Simulation summary

PtPdS4 (space group P2/m), 2D sheet, 1L by PBE+D3(BJ) -> ionization potential (IP) 6.30 eV
Ga5P2As3(100) surface (space group Imm2), film thickness 3.9 Å by HSE06@PBE -> calculated E_g 2.40 eV; vs experimental value: bulk GaAs0.6P0.4 (alloy, F-43m): band gap = 1.91 eV (300 K)